DFT-r2SCAN predicts that La2AcTaO7 in #63 has a calculated band gap of 4.1 eV.
linear response in PBEsol predicts that α-Pt2Si has an electron-phonon coupling constant λ of 0.26.
PBEsol with the coupling to phonons predicts that Sr3ReN4 in #42 has a γ of 15.34 mJ/(mol K²).
r2SCAN+rVV10 predicts that NaCl in #216 has a volume of 29 Å³/atom. As measured, NaCl (Fm-3m) has a volume of 22.42 Å³/atom (295 K, diffraction).
DFT-r2SCAN gives Li2MgH4 in #91 a volume of 10 Å³/atom.
r2SCAN+rVV10 predicts that Na2LiAlF6 in #14 has a total magnetic moment per atom of 0.0 μB per atom.
r2SCAN+rVV10 gives La4AsP3 in #221 a total magnetic moment per atom of 0.0 μB per atom.
r2SCAN+rVV10 gives NaCdSb in P63mc a volume of 26 Å³/atom.
DFT-r2SCAN gives Ca2VN3 in #15 a density ρ of 3.43 g/cm^3, a decomposition energy ΔE_d (compound minus competing phases) of -144 meV per atom and an atomisation energy per atom of 5.28 eV/atom.
DFT-HSE06 gives Ba(N3)Cl in #11 a formation energy per atom of -0.9 eV/atom.
DFT-PBEsol gives ZrZnIn2 in #123 a formation energy per atom of -0.3 eV/atom.
DFT-PBEsol gives La3Hf2N6 in #139 a formation energy per atom of -1.5 eV/atom.
DFT-HSE06 predicts that Na3AlP2 in #72 has a calculated smallest direct band-gap energy E_g,dir of 2.35 eV.
DFT-r2SCAN predicts that CaZnNI in #63 has a total magnetic moment per atom of 0.0 μB per atom.
r2SCAN+rVV10 gives Hg2As3F in #15 a total magnetic moment per atom of 0.0 μB per atom.
DFT-r2SCAN predicts that Cs3AgPb9 in P-62m has a volume of 44 Å³/atom.